MgHg2Zn3Te6 (P3m1), -1.2% biaxial strain in the (10-10) plane
functional: HSEsol
calculated minimum vertical band gap: 1.040 eV

PbAg$_2$SnS$_4$ (No. 23), starting geometry I222, variant 1
functional: HSE06
calculated minimum vertical band gap: 1.473 eV

monoclinic Ba$_2$BiTaO$_6$
functional: HSE06
calculated minimum vertical band gap: 3.523 eV
lab value: Ba2BiTaO6 (R-3): band gap = 3.2 eV (film, 40 nm, optical absorption)

indium monosulfide (No. 58), +3% [100] uniaxial strain
functional: r²SCAN
calculated minimum vertical band gap: 2.177 eV
lab value: unstrained InS (Pnnm): smallest direct gap = 2.44 eV (single crystal, 300 K, optical measurements)

InBr (Fm-3m)
functional: HSE06
calculated minimum vertical band gap: 1.933 eV
lab value: InBr (Cmcm): smallest direct gap = 2.33 eV (2 K, polarised reflection)

Pb$_2$Sn$_3$O$_8$ (No. 12), at the lattice parameters of Ca$_2$Sn$_3$O$_8$
functional: RS-DDH
calculated minimum vertical band gap: 3.719 eV

C$_7$H$_3$F$_2$N (No. 11)
functional: GW (G0W0 from PBEsol)
calculated minimum vertical band gap: 6.243 eV

InGaN$_2$ (No. 160)
functional: r²SCAN
calculated minimum vertical band gap: 0.522 eV
lab value: In0.5Ga0.5N (alloy, wurtzite, P63mc): band gap = 1.75 eV (film, 295 K, optical absorption)

K$_2$Li$_4$Ac$_2$BiSb$_3$ (No. 8)
functional: SOGGA
calculated minimum vertical band gap: 0.624 eV

LaClAt$_2$ (No. 160), (0001) in-plane biaxial strain of +2%
functional: LDA
calculated minimum vertical band gap: 1.983 eV

urea phase IV (CH$_4$N$_2$O)
functional: HSE12s+SOC
calculated minimum vertical band gap: 7.123 eV
hole effective mass m$_h$* harmonically averaged over directions: 2.875 mₑ

C$_6$H$_9$N$_3$S$_2$ (No. 4)
functional: HSE06+D3(BJ)
calculated minimum vertical band gap: 2.911 eV
hole effective mass m$_h$* harmonically averaged over directions: 3.123 mₑ

Cd$_5$Sn$_2$S$_7$ (No. 12), at a pressure of 2 GPa
functional: r²SCAN
remark: doubtful: the gap is so narrow that the bands may be crossed or inverted
calculated minimum vertical band gap: 1.073 eV

indium monotelluride, atomically thin sheet
functional: revTPSS
calculated minimum vertical band gap: 1.835 eV

BaLuTe$_2$H (No. 123), at the lattice parameters of BaLuTe$_2$F
functional: r²SCAN
calculated minimum vertical band gap: 1.302 eV

InAlPAs (Pmm2), +3% uniaxial strain along [001]
functional: GW (G0W0 from LDA)
calculated minimum vertical band gap: 1.337 eV